AgF2 (Cmce), +0.5% biaxial strain in the (010) plane by LDA => volume 12.9 Å³/atom; vs lab value: unstrained AgF2 (Pbca): volume = 13.80 Å³/atom (diffraction)
cubic double perovskite CdO₆Sr₂W (Fm3̄m, No. 225) by M06-HF => theoretical smallest direct gap 11.23 eV
monoclinic Al₃Ba₂GaSe₈ (Pm, No. 6) by r²SCAN => volume 29.3 Å³/atom
Ta2WSnS8 (Cm), at 2 GPa by rev-vdW-DF2 => density of states within about 0.4 eV of the Fermi level 0.387 states/eV per atom
triclinic C₇H₆N₄Se₃ (P1̄, No. 2) by HSE06+D3 => density 2.354 g/cm³, mean distance to the nearest neighbour 1.320 Å, lattice constant a 8.149 Å, lattice constant b 8.388 Å, lattice constant c 8.748 Å, mean distance from the Se site to its first shell of neighbours 2.109 Å
monoclinic CuO₆Sr₃Ti (C2/c, No. 15) by PET-OMat-S (machine-learned potential) => bulk modulus 95 GPa
trigonal Nb₂Pt₃S₄Se₆ (P3m1, No. 156) by rev-vdW-DF2 => density 7.303 g/cm³, mean distance to the nearest neighbour 2.507 Å, lattice constant a 3.595 Å, lattice constant c 27.89 Å, mean distance from the Nb site to its 6 nearest neighbours 2.554 Å
rhombohedral Co₉Ta₂W (R3m, No. 160), (101̄0)-plane biaxial strain: +0.5% by EAM (force field) => volume 12.3 Å³/atom
orthorhombic Ba₃O₈SrV₂ (Amm2, No. 38) by r²SCAN => volume 14.5 Å³/atom
tetragonal Mo₇Nb (P4/mmm, No. 123), at 10 gigapascals by revTPSS => volume 15.2 Å³/atom
orthorhombic Ba₂HfSSeTe₂ (Immm, No. 71), (010)-plane biaxial strain: +1.6% by PBEsol (remark: doubtful: the gap is so narrow that the bands may be crossed or inverted) => theoretical band gap 0.12 eV
orthorhombic SSc₃Zn (Cmcm, No. 63) by vdW-DF2 => density of states within about 0.2 eV of the Fermi level 0.649 states/eV per atom
orthorhombic BIr (Cmcm, No. 63), +3% (010) biaxial strain, out-of-plane dimension fixed by PBEsol => density of states within about 0.2 eV of the Fermi level 0.115 states/eV per atom, energy relative to the unstrained cell 38.03 meV/atom, mean in-plane stress, positive in tension 17.30 GPa
cubic CaMg (Pm3̄m, No. 221) by TPSS => density of states within about 0.2 eV of the Fermi level 0.898 states/eV per atom
hexagonal Ru₂Ti₃Tl₃ (P6̄2m, No. 189) by MACE-MPA-0 (machine-learned potential) => formation energy -0.11 eV/atom
FeIn2S4 (I-4) by PBEsol => formation energy -0.45 eV/atom
As2SeTe2 (R-3m) by LDA => hole mass (harmonic mean over directions) 0.257 m_e
tetragonal AlAu₅ (P4/mmm, No. 123) by LDA => density of states within about 0.2 eV of the Fermi level 0.276 states/eV per atom
tetragonal CuN₂P (I4̄2d, No. 122), (100)-plane biaxial strain: +1.6% by QSGW => theoretical band gap 3.90 eV
triclinic C₃Te₈ (P1̄, No. 2), at 1 gigapascals by HSE06+D3 => theoretical band gap 0.72 eV
monoclinic Ag₃AuIn₅Sn₃ (Cm, No. 8) by r²SCAN => mean distance from the Ag site to its 8 nearest neighbours 2.877 Å
orthorhombic BrClFGeH₃ (Pnma, No. 62) by HSE06+D3(BJ) => formation energy -0.44 eV/atom
α-Fe, (110)-plane biaxial strain: +3% by LDA => volume 10.9 Å³/atom; vs lab value: unstrained Fe (Im-3m): volume = 11.64 Å³/atom (10 K, diffraction)
YTa7O19 (P-6c2), +1.5% biaxial strain in the (0001) plane, other dimensions held by PBEsol => static dielectric constant 47.4
alpha-B, -1.6% uniaxial strain parallel to [112̄0] by PBEsol (remark: doubtful) => mean electron effective mass 0.68 m_e; vs lab value: unstrained B (β-rhombohedral, R-3m): electron mass = 4.5 m_e
tetragonal Al₃Co₃Ni₂Ti₂ (P4mm, No. 99) by PBEsol => density of states within about 0.2 eV of the Fermi level 0.797 states/eV per atom, spin polarisation near the Fermi level 4.22 %
tetragonal Co₂FeNi₂Pt (P4mm, No. 99) by MACE-MPA-0 (machine-learned potential) (remark: without LO-TO splitting) => highest zone-center phonon frequency 235 cm-1
orthorhombic SSeSi₄Te₂Zr₄ (Imm2, No. 44) by TASK => density of states within about 0.4 eV of the Fermi level 0.139 states/eV per atom
hexagonal Ta₄V₃ (P6/mmm, No. 191) by PBEsol => density of states within about 0.2 eV of the Fermi level 1.055 states/eV per atom, shear modulus (Hill average) 62.84 GPa, Young's modulus (Hill average) 171.1 GPa, elastic constant C11 273.9 GPa, elastic constant C12 175.0 GPa, elastic constant C13 153.0 GPa
Mg2GdLi (I4/mmm), on the lattice of Mg2GdAg by HSE06 => density of states within about 0.4 eV of the Fermi level 0.523 states/eV per atom, largest spin moment on one atom 7.548 μB
tetragonal Hf₂Sn (I4/mcm, No. 140) by PET-OMAD-S (machine-learned potential) => elastic constant C44 70.98 GPa, Poisson's ratio (Hill average) 0.285, longitudinal speed of sound in a polycrystal 3.987 km/s, transverse speed of sound in a polycrystal 2.186 km/s, elastic Debye temperature 260.3 K
hexagonal Cu₆InSn (P6̄m2, No. 187), at the lattice parameters of Ag₆InSn by r²SCAN => mean distance to the nearest neighbour 2.661 Å, mean distance from the Cu site to its 12 nearest neighbours 2.955 Å